Calculated properties

According to r²SCAN, BaPd3Zn2 [P6/mmm, hexagonal] has a formation energy from the elements of -0.7 eV per atom.
At the r²SCAN level, defect chalcopyrite cadmium thiogallate [I-4, tetragonal] shows an electron effective mass for density of states calculations of 0.24 m₀, a lightest principal electron mass of 0.23 m₀, an electron effective mass in the heaviest direction of 0.29 m₀, an interband spacing to the next-higher band at the electron band edge of 1.21 eV, a DOS effective mass md* for holes of 5.07 m₀ and a hole effective mass in the lightest direction of 1.21 m₀. Experimentally, CdGa2S4 (I-4) has an electron mass of 0.21 m_e (single crystal, along c, 10 K, analysis of measured exciton spectra) and a hole mass of 0.59 m_e (single crystal, 10 K, analysis of measured exciton spectra).